Experimentally, Cs2HgSn3S8 (P212121) has a band gap of 2.72 eV (orthorhombic). G0W0@r2SCAN, plus r2SCAN's shift by spin-orbit coupling gives orthorhombic Cs$_2$HgSn$_3$S$_8$ (P2$_1$2$_1$2$_1$, orthorhombic) (using the r2SCAN-rVV10 relaxed structure) a calculated band gap of 3.1 eV.
DFT (LDA) gives orthorhombic Be$_2$(BO$_3$)(OH) (Pbca, orthorhombic) a static k value of 5.
DFT-r2SCAN predicts that monoclinic ZrSe$_3$ (P2$_1$/m, monoclinic) (using the r2SCAN-rVV10 relaxed structure) has an ε$_∞$ of 9.30.
Experimentally, Ru (P63/mmc) has a = 2.71 Å (surface lattice constant of (0001)). DFT-HSE06 predicts that Ru has an a-axis length of 2.683 Å and a c-axis lattice parameter of 4.232 Å.
In the lab, Ca2MgSi2O7 (P-421m) shows a volume of 12.81 Å³/atom (300 K, diffraction). rev-vdW-DF2 gives åkermanite (Ca$_2$MgSi$_2$O$_7$) an average volume per atom of 13 Å³/atom.
In experiments on VOCl (Pmmn), the band gap is 2.0 eV (bulk). TASK gives orthorhombic VOCl (Pmmn, orthorhombic) (r2SCAN+U+rVV10 relaxed structure) a calculated direct band gap of 0.67 eV.
When Na2Te (Fm-3m) is measured, a = 7.329 Å (antifluorite). vdW-DF3-opt2 predicts that Na2Te (Fm-3m) has an a-axis length of 7.253 Å.
In experiments on K2Hg3Sn2S8 (Aea2), the band gap is 2.4 eV (α, orthorhombic). G0W0@HSE06 predicts that orthorhombic K$_2$Hg$_3$Sn$_2$S$_8$ (Aea2, orthorhombic) (using the r2SCAN-rVV10 relaxed structure) has a calculated band gap of 2.7 eV.
r2SCAN+D3 gives orthorhombic Ba$_2$GdInTe$_5$ (Cmc2$_1$, orthorhombic) a ΔH$_f$ of -1.6 eV per atom.
In experiments on Sr2ZnSn2OS6 (P-421m), the band gap is 3.52 eV (tetragonal). an optimally tuned hybrid with spin-orbit coupling predicts that tetragonal Sr$_2$ZnSn$_2$OS$_6$ (P$\bar{4}$2$_1$m, tetragonal) (at the r²SCAN equilibrium geometry) has a calculated direct band gap of 3.94 eV.
Measurements on Sc2O3 (Ia-3) find a formation enthalpy of -455.4 kcal/mol (298 K). DFT-PBEsol predicts that cubic Sc2O3 (Ia-3) has a ΔH$_f$ of -3.7 eV per atom.
As measured, Pd2HfAl (Fm-3m) has a Debye temperature of 177 K (cubic Heusler, calorimetric, heat capacity). optB88-vdW gives L21 Pd$_2$HfAl a v$_L$ of 4.12 km/s, a shear-wave speed of 1.20 km/s and a θ$_D$ of 160 K.